Computed values

## RbBaCl3 (space group R3c)
r2SCAN+rVV10 results
electron density of states mass: 0.49 m_e
effective density of conduction states at 300 K: 8.5e+18 per cm³
distance to the next conduction band: 1.10 eV
hole mass: 20 m_e
hole density of states mass: 27 m_e
effective density of valence states at 300 K: 3.5e+21 per cm³

## C20H8Cl2N4O4 (space group P21/c)
r2SCAN+rVV10 shifted to the HSE06 gap results
refractive index at long wavelengths: 1.94
electronic permittivity: 3.74
refractive index at 589 nm: 2.02
birefringence at long wavelengths: 0.543
birefringence at 589 nm: 0.637
Abbe number: 13

## CsRb2CrO4 (space group I-42m)
r2SCAN+U results
other spins edge below the valence band top: 2.36 eV
other spins edge above the conduction band bottom: 0.85 eV

## BaGa2Sb2 (space group R-3m)
r2SCAN+rVV10 results
electrons per atom (filled shells, Ba 5p): 6.0
band centre from the Fermi level (filled shells, Ba 5p): -14.45 eV
electrons per atom (filled shells, Ga 4s): 1.2
band centre from the Fermi level (filled shells, Ga 4s): -7.16 eV
electrons per atom (filled shells, Ga 4p): 2.0
electrons per atom (filled shells, Sb 5s): 1.5

## PbPa2Se6 (space group P-31m)
r2SCAN shifted to the HSE06 gap+SOC results
refractive index at long wavelengths: 2.97
electronic permittivity: 8.82
refractive index at 589 nm: 3.62
birefringence at long wavelengths: 0.140
birefringence at 589 nm: 0.423
onset of direct absorption at 1 per μm: 1.43 eV

## TiCl3 (space group P-1)
r2SCAN+U+rVV10 results
hole density of states mass: 8.4 m_e
effective density of valence states at 300 K: 6.1e+20 per cm³
distance to the next valence band of its spin: 0.01 eV

## NaAlMo2O8 (space group C2/c)
r2SCAN meta-GGA results
volume: 14.0 Å³/atom
observed: volume = 14.07 Å³/atom (diffraction)

## Ru3Ge7 (space group Im-3m)
r2SCAN meta-GGA results
unscreened plasma energy of free electrons: 3.08 eV
lowest plasmon: 19.65 eV
sunlight absorbed by an opaque piece: 48 %
daylight through a 10 nm film: 35 %
mean interband ε2 from 800 to 2500 nm: 38

## Mg4Ir2InGe (space group P-6m2)
r2SCAN meta-GGA results
calculated band gap: 0.00 eV

## BaCu2SiSe4 (space group P3221)
r2SCAN meta-GGA results
electrons per atom (filled shells, Ba 5p): 6.0
band centre from the valence band top (filled shells, Ba 5p): -13.02 eV
electrons per atom (filled shells, Cu 3d): 9.8
band centre from the valence band top (filled shells, Cu 3d): -1.64 eV
electrons per atom (filled shells, Si 3p): 2.3
electrons per atom (filled shells, Se 4p): 4.9

## Li2ZnH4 (space group Pnma)
r2SCAN+SOC results
valence spin splitting: 0.00 meV
valence spin splitting coefficient α: 0.00 eV Å
conduction spin splitting: 0.00 meV
conduction spin splitting coefficient α: 0.00 eV Å

## GdCuSnSe3 (space group Cmcm)
r2SCAN meta-GGA results
energy above hull: 43 meV/atom
cohesive energy: 4.18 eV/atom
density: 6.60 g/cm³
formation energy with spin-orbit coupling: -1.048 eV/atom

## Mn5Ni8Sn3 (space group R-3m)
r2SCAN meta-GGA results
nearest neighbours (Mn–Ni): 2.49 Å
nearest neighbours (Ni–Sn): 2.59 Å

## MgZr3Zn2 (space group P4/mmm)
r2SCAN meta-GGA results
plasma frequency: 1.95 eV
rms Fermi velocity: 3.26 ×10⁵ m/s
resistivity times mean free path: 44.3 ×10⁻¹⁶ Ω m²
lowest plasma frequency: 1.93 eV
highest plasma frequency: 1.99 eV
resistivity times mean free path along best axis: 41.6 ×10⁻¹⁶ Ω m²

## V2CoNi6 (space group Fmmm)
r2SCAN meta-GGA results
states at the Fermi level: 0.75 per eV per atom

## NaCuZrTe3 (space group Pnma)
r2SCAN+rVV10 results
elastic constant (C44): 17.4 GPa
elastic constant (C55): 6.0 GPa
elastic constant (C66): 15.0 GPa